{"formula": "KTlBa2Br6", "sg": "R3, rhombohedral", "xc": "LAK", "remark": "doubtful: it includes the strain energy of another functional's geometry", "formation energy per atom [eV atom⁻¹]": -2.22}
{"formula": "Ba2Br5", "sg": "Ibam", "case": "-2.25% biaxial strain in the (001) plane", "xc": "rev-vdW-DF2", "cell volume per atom [Å^3/atom]": 32.2}
{"formula": "Cs2AgBr", "sg": "R3m", "xc": "MACE-MPA-0 (machine-learned potential)", "cell volume per atom [Å^3/atom]": 53.8}
{"formula": "CsBeP", "sg": "P6_3/mmc, hexagonal", "xc": "TPSS", "electron effective mass m* [m_e]": 0.31}
{"formula": "magnesium metasilicate post-perovskite", "sg": "Cmcm, orthorhombic", "case": "uniaxially strained by +1% along [010]", "xc": "GGA-PBEsol", "remark": "without LO-TO splitting", "highest-frequency Γ mode without LO–TO splitting [cm^-1]": 802, "experiment": "unstrained MgSiO3 (R-3): highest zone-centre phonon = 802 cm⁻¹ (powder, 293 K, Raman spectroscopy)"}
{"formula": "CrGeS2", "sg": "R-3m, rhombohedral", "case": "at the lattice parameters of CrSnS2", "xc": "GGA-PBEsol", "remark": "without LO-TO splitting", "highest-frequency Γ mode without LO–TO splitting [cm^-1]": 314}
{"formula": "Zr3N4", "sg": "R-3m", "xc": "GGA-PBEsol", "remark": "without LO-TO splitting", "highest-frequency Γ mode without LO–TO splitting [cm^-1]": 684}
{"formula": "SnC2N2Se2", "sg": "P-1, triclinic", "xc": "HSE", "computed direct gap E_g,dir [eV]": 2.929}
{"formula": "MgMn3SeTe3", "sg": "C2, monoclinic", "case": "at the lattice parameters of MgMn3STe3", "xc": "r²SCAN", "computed band gap [eV]": 1.94}
{"formula": "CuAl2Se4", "sg": "I-42m", "xc": "GGA-PBEsol", "elastic modulus C33 [GPa]": 63.92, "elastic modulus C44 [GPa]": 26.71, "Poisson's ratio ν_H in the Hill approximation": 0.300, "longitudinal sound speed in the polycrystalline material [km/s]": 3.876, "v_t (polycrystal) [km/s]": 2.071, "elastic Debye temperature θ_D [K]": 243.8}
{"formula": "Ni2AuIn", "sg": "P4/mmm", "xc": "GGA-PBEsol", "cell volume per atom [Å^3/atom]": 14.1}
{"formula": "CaAlLaGa", "sg": "F-43m", "xc": "GGA-PBEsol", "density of states within about 0.2 eV of the Fermi energy [states/eV per atom]": 0.770, "mean Fermi speed [10⁵ m/s]": 4.418, "modulus of rigidity (Hill average) [GPa]": 31.38, "Young's modulus (Voigt–Reuss–Hill average) [GPa]": 77.40, "elastic modulus C11 [GPa]": 69.77, "elastic modulus C12 [GPa]": 37.60}
{"formula": "ScMn2Si2", "sg": "I4/mmm, tetragonal", "xc": "r²SCAN", "remark": "doubtful", "formation energy per atom [eV atom⁻¹]": -0.59}
{"formula": "Rb2HgGeSe4", "sg": "I-42m", "case": "-1.5% biaxial strain in the (100) plane", "xc": "GGA-PBEsol", "computed band gap [eV]": 1.35}
{"formula": "Sn3SeS5", "sg": "R3, rhombohedral", "case": "uniaxially strained by -2.25% along [11-20]", "xc": "rVV10", "computed direct gap E_g,dir [eV]": 0.991}
{"formula": "MgCdS2", "sg": "I4_1/amd, tetragonal", "xc": "HSE", "computed band gap [eV]": 1.84}